First-principles data

* orthorhombic ordered Ga0.25Al0.75As (Amm2): DFT (PBEsol) average volume per atom 22.9 Å^3/atom
* cubic ordered Pb4C3Sn0.5Ge0.5 (F-43m): MACE-MPA-0 (machine-learned potential) average volume per atom 22.9 Å^3/atom
* HfTa2WO8 (P-1): DFT (PBEsol) average volume per atom 11.7 Å^3/atom
* vacancy-ordered double perovskite Cs2MoCl6: DFT (PBE) average volume per atom 33.2 Å^3/atom [experimental value: volume = 29.58 Å³/atom (293 K, diffraction)]
* monoclinic ordered Hg0.6Zn0.2Cd0.2Se0.2Te0.8 (Cm): PET-OMat-S (machine-learned potential) average volume per atom 33.9 Å^3/atom
* monoclinic HfGe2SiO8 (Pm): DFT (PBEsol) average volume per atom 9.7 Å^3/atom
* rhombohedral silver tantalum oxide AgTaO3 (R-3c): SevenNet-l3i5 (machine-learned potential) average volume per atom 12.5 Å^3/atom [experimental value: AgTaO3 (R3c): volume = 12.10 Å³/atom (diffraction)]
* In2NAs (R3m): SevenNet-0 (machine-learned potential) average volume per atom 22.2 Å^3/atom
* cubic aluminum nitride AlN (Fm-3m): SevenNet-l3i5 (machine-learned potential) average volume per atom 8.4 Å^3/atom [experimental value: AlN (P63mc): volume = 10.43 Å³/atom (diffraction)]
* orthorhombic ordered Co2Hf0.5Zr0.5SiGe (Amm2): DFT (PBE) average volume per atom 14.2 Å^3/atom
* trigonal ordered CdSe0.5Te0.5 (P3m1): bond-order (force field) average volume per atom 30.7 Å^3/atom
* rhombohedral ordered In0.5Ga0.5P (R-3m): DFT (PBE) average volume per atom 19.2 Å^3/atom